Al4As4In3P3 (R3m) (+0.8% biaxial strain parallel to (0001)) was studied in DFT-PBEsol, where its lattice constant a equals 4.107 Å, its lattice constant c equals 69.71 Å, its density equals 4.135 g/cm³, its mean distance to the nearest neighbour equals 2.485 Å, its shortest distance from In to its first shell of neighbours equals 2.528 Å and its longest distance from In to its first shell of neighbours equals 2.574 Å.
ScTaB4 (Pmmm) was studied in DFT-PBE, where its volume equals 9.4 Å³/atom.
4H-zinc monosulfide (-0.8% biaxial strain parallel to (0001)) was studied in Stillinger-Weber (force field), where its volume equals 19.6 Å³/atom. In the lab, unstrained ZnS (4-layer polytype, P63mc) shows a volume of 19.81 Å³/atom (diffraction).
Al3O6Sc (R3) was studied in PBEsol0, where its calculated band gap equals 7.89 eV.